ordered TlGa<sub>1.5</sub>Al<sub>1.5</sub>Te<sub>5</sub> [R32, #155] by hybrid DFT (HSE06) -> computed band gap E<sub>g</sub> 1.43 eV
Ga<sub>7</sub>GeAs<sub>3</sub>S<sub>4</sub> [Pm, #6] by hybrid DFT (HSE06) -> computed band gap E<sub>g</sub> 1.41 eV
Fe<sub>2</sub>CoP<sub>6</sub> [P-1, #2] by hybrid DFT (HSE06) -> computed band gap E<sub>g</sub> 1.35 eV
ordered Mg<sub>0.5</sub>Zn<sub>0.5</sub>O [Pna2<sub>1</sub>, #33] by hybrid DFT (HSE06) -> computed band gap E<sub>g</sub> 3.89 eV [measured: Mg0.5Zn0.5O (alloy, P63mc): band gap 4.5 eV (film)]
CsGa<sub>2</sub>SbTe<sub>2</sub> [P-4m2, #115] by hybrid DFT (HSE06) -> computed band gap E<sub>g</sub> 0.97 eV
HoScMg [Pnma, #62] by DFT (PBEsol) (remark: 4f levels left out) -> computed band gap E<sub>g</sub> 0.00 eV
SnP<sub>2</sub>O<sub>7</sub> [P2<sub>1</sub>/c, #14] by hybrid DFT (HSE06) -> computed band gap E<sub>g</sub> 6.27 eV
Ir<sub>2</sub>GaGe [Pmn2<sub>1</sub>, #31] by r²SCAN+rVV10 -> computed band gap E<sub>g</sub> 0.00 eV
SrWO<sub>4</sub> [I4<sub>1</sub>/amd, #141] by hybrid DFT (HSE06) -> computed band gap E<sub>g</sub> 6.15 eV
OsAs<sub>2</sub>P<sub>2</sub> [P2<sub>1</sub>/c, #14] by hybrid DFT (HSE06) -> computed band gap E<sub>g</sub> 0.81 eV
Cs<sub>2</sub>NaInBi<sub>2</sub> [Ibam, #72] by hybrid DFT (HSE06) -> computed band gap E<sub>g</sub> 0.78 eV
LaCu<sub>4</sub>P<sub>3</sub> [P4/nmm, #129] by DFT (r2SCAN) -> computed band gap E<sub>g</sub> 0.00 eV
Be<sub>2</sub>TeO<sub>5</sub> [C2/c, #15] by hybrid DFT (HSE06) -> computed band gap E<sub>g</sub> 4.55 eV
CsIO<sub>3</sub> [R3m, #160] by hybrid DFT (HSE06) -> computed band gap E<sub>g</sub> 4.11 eV [measured: band gap 4.2 eV (powder)]
TlCu<sub>2</sub>TaTe<sub>4</sub> [C2, #5] by hybrid DFT (HSE06) -> computed band gap E<sub>g</sub> 1.54 eV
RbBaSr<sub>3</sub>MgSbTe<sub>4</sub> [P4/nmm, #129] by hybrid DFT (HSE06) -> computed band gap E<sub>g</sub> 0.81 eV
PbBi<sub>6</sub>O<sub>12</sub> [P-1, #2] by DFT (r2SCAN) -> computed band gap E<sub>g</sub> 0.79 eV
Se<sub>6</sub>O<sub>11</sub>F<sub>2</sub> [C2, #5] by hybrid DFT (HSE06) -> computed band gap E<sub>g</sub> 5.17 eV
UWO<sub>6</sub> [P1, #1] by r²SCAN+U -> computed band gap E<sub>g</sub> 1.98 eV
CuAlO<sub>2</sub> [P6<sub>3</sub>/mmc, #194] by DFT (r2SCAN) -> computed band gap E<sub>g</sub> 2.25 eV
ordered NaIn<sub>0.5</sub>Al<sub>0.5</sub>Sn<sub>2</sub> [C2, #5] by hybrid DFT (HSE06) -> computed band gap E<sub>g</sub> 0.60 eV
ZnTa<sub>2</sub>O<sub>6</sub> [Imm2, #44] by r²SCANh -> computed band gap E<sub>g</sub> 4.27 eV [measured: ZnTa2O6 (Pbcn): band gap 4.36 eV]
Ba3LaRuO6 [R-3c] by hybrid DFT (HSE06) -> computed band gap E<sub>g</sub> 2.11 eV
Ca<sub>3</sub>NiH [Cmcm, #63] by DFT (r2SCAN) -> computed band gap E<sub>g</sub> 0.00 eV